mercury sulfide (space group #63) by rev-vdW-DF2 → volume 22.3 Å³/atom [measured: HgS (F-43m): volume 25.05 Å³/atom (diffraction)]
AgAlPt2F12 (space group P-1) by DFT-r2SCAN → volume 13.1 Å³/atom
germanium disulfide-II, -1% biaxial strain in the (110) plane by PET-OMAD-S (machine-learned potential) → volume 23.2 Å³/atom [measured: unstrained GeS2 (I-42d): volume 22.88 Å³/atom (diffraction)]
InAlO3 (space group R3c), -2% biaxial strain in the (0001) plane by MACE-MPA-0 (machine-learned potential) → volume 10.3 Å³/atom
PtTl$_2$ (space group #140) by DFT (LDA) → volume 21.3 Å³/atom [measured: volume 21.58 Å³/atom (diffraction)]
Sn$_2$CGe (space group #8) by DFT-PBE → volume 22.5 Å³/atom
wurtzite gallium nitride by DFT-r2SCAN → volume 11.4 Å³/atom [measured: volume 11.52 Å³/atom (diffraction)]
potassium germanium iodide (space group #160) by DFT-r2SCAN → volume 43.9 Å³/atom
MgBeZn2S4 (space group R3m), +2.4% uniaxial strain along [1-100] by DFT-PBEsol → volume 18.9 Å³/atom
spinel CuRh$_2$Se$_4$, -0.8% biaxial strain in the (001) plane by MACE-MPA-0 (machine-learned potential) → volume 20.1 Å³/atom
MoReS$_2$Te$_2$ (space group #187) by optB88-vdW → volume 22.5 Å³/atom
Pb3S2Se (space group P31m) by PET-OMat-S (machine-learned potential) → volume 34.5 Å³/atom
SnCd$_3$S$_4$ (space group #123) by DFT (LDA) → volume 20.1 Å³/atom
GaAl$_5$N$_6$ (space group #156) by DFT-PBEsol → volume 10.6 Å³/atom
LaMnO3 (space group Pm-3m) by CHGNet 0.3.0 (machine-learned potential) → volume 12.3 Å³/atom [measured: LaMnO3 (Pnma): volume 12.14 Å³/atom (diffraction)]
MnFe$_5$Se$_6$ (space group #164), +1.2% biaxial strain in the (0001) plane by MACE-MPA-0 (machine-learned potential) → volume 16.6 Å³/atom
MnPtSb (space group #216) by DFT-r2SCAN → volume 20.0 Å³/atom [measured: volume 19.81 Å³/atom (diffraction)]
Y2GaAsN4 (space group P3m1), at 3 GPa by DFT-PBE → volume 15.3 Å³/atom
CdI2-type platinum diselenide by DFT (LDA) → volume 19.3 Å³/atom [measured: volume 20.18 Å³/atom (diffraction)]
Zr$_2$WSiO$_8$ (space group #160) by DFT-r2SCAN → volume 26.0 Å³/atom
K$_2$YTe$_2$F (space group #65) by DFT-PBE → volume 32.0 Å³/atom
In7P6As (space group R3m), -0.8% biaxial strain in the (0001) plane by DFT-PBEsol → volume 25.5 Å³/atom
β-antimony tetroxide by PET-MAD-S 1.6 (machine-learned potential) → volume 12.9 Å³/atom [measured: volume 12.66 Å³/atom (diffraction)]
LuGa$_3$O$_6$ (space group #8) by DFT-PBE → volume 12.6 Å³/atom